Simulation summary

Crystal; Symmetry; System; Functional; Remark; Result; experimental value
CrTi2TaC4; Cmmm, orthorhombic; uniaxial [001] strain of +1%; DFT (PBE); -; "maximum distance from Cr to its first-shell neighbors 2.134 Å; avg. transverse strain εT -0.205 %"; -
LiScSTe; Pmm2; -; DFT (PBEsol); -; bulk modulus B0 55 GPa; -
α-quartz silica; -; +2.4% (0001) biaxial strain; DFT (PBEsol); -; "energy relative to the unstrained structure 2.506 meV per atom; mean in-plane stress (negative in compression) 1.641 GPa"; -
Na3K2F5; R-3m, rhombohedral; -; DFT (PBEsol); doubtful; harmonic average of the effective mass of holes over crystal directions 2.857 mₑ; -
HInO2; Pmn2_1, orthorhombic; -2.4% (001) biaxial strain; PBE0@PBE; -; theoretical bandgap 4.12 eV; HInO2 (Pmn21): optical gap 3.7 eV (at an unstated temperature, by diffuse reflectance, on a powder)
Sc3InGa2N6; C2/m, monoclinic; ordering with C2/m symmetry, 53% of pairs unlike; DFT (r2SCAN); -; mean atomic volume 11.0 A^3/atom; -
Ba2PCl; R-3m, rhombohedral; uniaxial [11-20] strain of +1.6%; revPBE+D3(BJ); -; mean atomic volume 35.1 A^3/atom; unstrained Ba2PCl (R-3m): volume 35.15 Å³/atom (diffraction)
MnIrGa2; P4/mmm, tetragonal; uniaxial [100] strain of -1%; DFT (PBEsol); -; mean atomic volume 13.3 A^3/atom; -